[r²SCAN] Na4Mg2Zn2SbAs3 [Fmm2]: hole conductivity effective mass (directional harmonic mean) = 0.186 m0, highest phonon frequency at q = 0 for the cell used in the calculation = 281.1 1/cm
[SCAN+rVV10] monoclinic Cs2AcLaSeS3 [Pm]: ΔE_f = -2.2 eV/atom
[r²SCAN] orthorhombic AlBP2 [Pmn21], uniaxially strained by +2.25% along [100], zero transverse strain: mean distance to the closest neighbouring atom = 2.082 Å, shortest B–neighbor distance in the first coordination shell = 1.979 Å, longest B bond length in the first coordination shell = 2.116 Å
[PET-OMat-S (machine-learned potential)] orthorhombic TaWMo4 [Cmmm], under biaxial strain of -3% in the (010) plane (remark: without LO-TO splitting): top zone-centre optical mode = 282 1/cm
[r²SCAN] trigonal BaMg2N2 [P-3m1], pressurized to 9 GPa: computed energy gap = 1.2 eV
[BEEF-vdW] orthorhombic W5Ag [Cmmm]: ΔE_f = 0.5 eV/atom
[optB88-vdW] rhombohedral ordered In0.25Al0.75P0.5Sb0.5 [R3m]: bulk modulus B_0 = 57 GPa
[MS-B86bl] KSrI3 [Cmcm]: computed energy gap = 4.5 eV
[HSE] cubic RbVN2 [Fd-3m]: ΔE_f = -0.8 eV/atom
[r²SCAN] monoclinic La4GaPS2 [P2/m]: DOS near E_F (about ±0.2 eV) = 0.342 states/eV per atom
[HISS] tetragonal CaAg4Zn2 [I4/mmm]: DOS near E_F (about ±0.2 eV) = 0.258 states/eV per atom
[GGA-PBEsol] Ca2Mg2Au4AlGa [C222], -3% biaxial strain in the (010) plane: computed energy gap = 0.0 eV
[PET-MAD-S 1.6 (machine-learned potential)] rhombohedral Ca2BN2H [R-3m]: cell volume per atom = 16 Å³ per atom; vs expt.: Ca2BN2H (Pnma): volume 14.04 Å³/atom (diffraction)
[GGA-PBEsol] CsCl-type CoSi, under biaxial strain of -1.5% in the (001) plane: cell volume per atom = 10 Å³ per atom
[r²SCAN] zinc-blende CdTe [F-43m], +3% shear strain between [001] and [110]: lowest ω_opt(Γ) (< 0 if imaginary) = 135.1 1/cm
[rev-vdW-DF2] tetragonal Ga4AlN4As [I-4m2]: DOS near E_F (about ±0.2 eV) = 0.093 states/eV per atom
[GFN1-xTB (tight binding)] tetragonal NaAg4Cl5 [I4/mmm], -0.75% strain applied along the [001] axis: cell volume per atom = 21 Å³ per atom
[optB88-vdW] ZrIrCuIn [F-43m]: ΔE_f = -0.4 eV/atom
[r2SCAN+D3(BJ)] tetragonal ordered Zn0.5Cd0.5O [P-4m2]: computed energy gap = 0.4 eV
[r²SCAN] cubic NaLaRuH6 [F-43m], +6.75% shear, axes [001] and [110]: lowest ω_opt(Γ) (< 0 if imaginary) = 143.8 1/cm, average high-frequency dielectric constant = 4.923, long-wavelength index of refraction (isotropic average) = 2.219
[GGA-PBEsol] WPdNi2 [I-4m2] (remark: without LO-TO splitting): top zone-centre optical mode = 271 1/cm
[DFT-LDA] hexagonal CsAgTe [P63/mmc]: computed minimum direct energy gap = 0.317 eV
[TASK] Ga2SeS [R3m], -0.5% uniaxial strain along [1-100]: computed minimum direct energy gap = 2.485 eV
[GGA-PBEsol] BaCaMg [P4/nmm]: stiffness matrix element C33 = 23.42 GPa, stiffness matrix element C44 = 14.27 GPa, Drude plasma energy ħω_p averaged over directions = 2.980 eV, basal-plane Drude plasma energy ħω_p = 3.251 eV, ħω_p,c = 2.348 eV, (ρλ)_avg over directions = 21.31 10⁻¹⁶ Ω m²
[PET-MAD-S 1.6+D3(BJ) (machine-learned potential)] Fr2CuAgTiSe4 [C222]: lowest ω_opt(Γ) (< 0 if imaginary) = 26.00 1/cm
[r²SCAN] rhombohedral YWN3 [R3c], uniaxially strained by -3% along [11-20], zero transverse strain: computed minimum direct energy gap = 1.899 eV
[GGA-PBEsol] CuSnSb [Pmn21] (remark: without LO-TO splitting): top zone-centre optical mode = 214 1/cm
[HSE] trigonal LiSnAs [P3m1] (remark: doubtful: it includes the strain energy of another functional's geometry): ΔE_f = -0.3 eV/atom
[PET-OMat-S (machine-learned potential)] tetragonal CaMgLaAg [P4mm]: bulk modulus B_0 = 33 GPa
[GGA-PBEsol] hexagonal Tl3BO3 [P63/m]: static ε_r = 14
[HSE] hexagonal ordered Ba0.5Sr0.5 [P63/mmc] (remark: doubtful): average v_F = 2.597 10⁵ m/s
[GGA-PBEsol] Co2Ni4In2BC [I4/mmm]: lowest ω_opt(Γ) (< 0 if imaginary) = 73.47 1/cm